{"formula": "Co5Pd2", "sg": "C2/m", "xc": "SevenNet-0 (machine-learned potential)", "heat of formation [eV/atom]": 0.06}
{"formula": "BiSeI", "sg": "P21/m", "xc": "r²SCAN+D3(BJ)", "theoretical smallest direct gap [eV]": 1.806, "experiment": "BiSeI (Pnma): smallest direct gap = 1.39 eV (film, room-temperature photoluminescence peak)"}
{"formula": "tetragonal Cu3 Ir1 Sc4", "sg": "P4/mmm, #123", "xc": "r2SCAN meta-GGA", "density ρ [g/cm^3]": 6.933, "average nearest-neighbor distance [Å]": 2.791, "lattice constant a [Å]": 3.215, "lattice parameter c [Å]": 13.04, "average distance from the Ir site to its 8 nearest neighbors [Å]": 2.792}
{"formula": "cubic Li1 Nb1 Os1 Sn1", "sg": "F-43m, #216", "xc": "optB88-vdW", "conduction-band effective mass [m₀]": 0.37}
{"formula": "hexagonal Cu6 Ta1 Ti2", "sg": "P6/mmm, #191", "xc": "DFT (PBEsol)", "DOS near E_F (about ±0.2 eV) [states/eV per atom]": 0.501}
{"formula": "TaMoRuIr5", "sg": "Pmm2", "xc": "HSE06 hybrid DFT", "remark": "doubtful: it includes the strain energy of another functional's geometry", "heat of formation [eV/atom]": -0.57}
{"formula": "TiCrPd4", "sg": "C2/m", "xc": "DFT-LDA", "remark": "not the ground state; doubtful: it includes the strain energy of another functional's geometry", "heat of formation [eV/atom]": -0.34}
{"formula": "hexagonal C2 Si1 Ti1", "sg": "P63mc, #186", "xc": "WC", "heat of formation [eV/atom]": -0.11}